DFT results

In8TeS3Se4 (space group #156), +2% axial strain in the [1-100] direction by PBE+D3(BJ) → mean atomic volume 29 Å^3/atom
MoS3, sheet by DFT-PBE → ionization energy 6.5 eV
C15 CaAl2 (space group Fd-3m) by DFT-PBEsol → mean atomic volume 21 Å^3/atom [experimental value: volume = 21.49 Å³/atom (diffraction)]
InAl2BP4 (space group #156), -0.75% axial strain in the [0001] direction by DFT (r2SCAN) → min. optical phonon freq. at Γ (imag. as negative) 55.92 cm⁻¹
TaW4CN4 (space group #187), (0001) plane strained biaxially by +2% by DFT-PBE → cell length a 2.963 angstrom, c 14.21 angstrom, mass density 15.13 g/cm³, nearest-neighbor distance averaged over all atoms 2.215 angstrom, shortest center-to-vertex distance in the Ta coordination polyhedron 2.241 angstrom, longest center-to-vertex distance in the Ta coordination polyhedron 2.241 angstrom
Cu4SnAs4 (space group #215) by DFT-PBE → ΔEf 0.2 eV/atom
MgZn2O3 (space group #164), (0001) plane strained biaxially by +1.5% by DFT-PBEsol → calculated VBM–CBM gap 1.8 eV [experimental value: MgZn2O3 (alloy, P63mc): band gap = 3.99 eV (film, optical transmission)]
Rb4ZrSe4 (space group #215), (110) plane strained biaxially by +2% by DFT-PBE → calculated lowest direct bandgap 2.657 eV
TaSnS4, isolated sheet by DFT-PBEsol → nearest-neighbor distance averaged over all atoms 2.478 angstrom, geometric thickness (center to center of the outermost atoms) 2.880 angstrom, cell length a 3.499 angstrom, lattice parameter b 6.431 angstrom, average distance from the S site to its 3 nearest neighbors 2.532 angstrom
Cu2GaAlO4 (space group #164) by SevenNet-0+D3(BJ) (machine-learned potential) → B0 173 GPa
Sn3Si4Ge7 (space group #160), ordered, space group R3m, 29% unlike pairs by MACE-MPA-0 (machine-learned potential) → C44 24.72 GPa, ν_VRH 0.308, empirically predicted hardness HV 4.213 GPa, aggregate compressional wave velocity VP 4.639 km s⁻¹, vt (polycrystal) 2.442 km s⁻¹, ΘD (elastic) 278.9 K
InB3N3As (space group Pmm2) by MS2 → calculated VBM–CBM gap 0.6 eV
InGaAs2 (space group P3m1), +1.5% biaxial strain in the (11-20) plane by GFN1-xTB (tight binding) → total energy per atom referenced to zero strain 3.697 meV per atom, mean in-plane normal stress in the tension-positive convention 1.574 GPa
L12 PtAu3, +1% axial strain in the [111] direction by revPBE → calculated VBM–CBM gap 0.0 eV
KTiPCl (space group #160), -4.5% axial strain in the [0001] direction by DFT-PBEsol → DOS within ~0.2 eV of EF 0.495 states/eV per atom, average Fermi velocity 0.941 10⁵ m/s, spin polarization near the Fermi level 91.36 %, largest atomic spin magnetic moment 0.688 μB, total energy per atom referenced to zero strain 9.637 meV per atom, uniaxial stress (tension positive) -2.868 GPa
HfNb2N3 (space group #139), (110) plane strained biaxially by +1% by MACE-MPA-0 (machine-learned potential) → mean atomic volume 11 Å^3/atom